Within SCAN+rVV10, ilmenite NiTiO3 (R-3) (remark: not the ground state) is found to have a computed electronic band gap of 2.35 eV.

Within DSH, K6F4BrCl (C2/m, monoclinic) is found to have a computed electronic band gap of 9.02 eV.

Within DFT-LDA, Si (C2/m, monoclinic) is found to have a computed electronic band gap of 0.16 eV. When Si (adamantine, Fd-3m) is measured, the band gap is 1.12 eV (300 K).

MnAlSi (I4/mmm, tetragonal) was studied in PBEsol+DMFT, where its computed electronic band gap equals 0.00 eV.

Within DFT-LDA, RuNiAg2 (Fm-3m, cubic) is found to have a computed electronic band gap of 0.00 eV.

Within hybrid DFT (HSE06), HfZrTi2As2 (I4mm) (at 5 GPa) is found to have a computed electronic band gap of 0.00 eV.

NaLiSn2Br6 (R3, rhombohedral) was studied in HISS+SOC, where its computed electronic band gap equals 3.88 eV.

BiIn2SbTe6 (Pm, monoclinic) (+3% biaxial (001) strain at constant perpendicular cell length) was studied in TM, where its computed electronic band gap equals 0.34 eV.

Within HSEsol, TiPdAu (I4mm, tetragonal) ((110) biaxial strain, ε = -1.5%) is found to have a computed electronic band gap of 0.00 eV.

MgHgBe2Te4 (P3m1, trigonal) was studied in DD-r2SCANH, where its computed electronic band gap equals 1.88 eV.

Sn2GeSi (P-4m2) (-1% biaxial strain in the (001) plane) was studied in hybrid DFT (HSE06), where its computed electronic band gap equals 0.59 eV.

Within DFT (PBEsol), orthorhombic Ba2In2O5 ((001) biaxial strain, ε = -1%) is found to have a computed electronic band gap of 1.06 eV. Measurements on Ba2In2O5 (Ima2) find an optical gap of 2.94 eV (at an unstated temperature, by diffuse reflectance spectroscopy, on a polycrystal).